DFT results

Crystal; Symmetry; measured; Method; Volume [Å³ per atom]
2H-silicon carbide; -; volume 10.34 Å³/atom (diffraction); HSE06; 10
Ag10AlCd; C2/m, monoclinic; -; MACE-MPA-0 (machine-learned potential); 18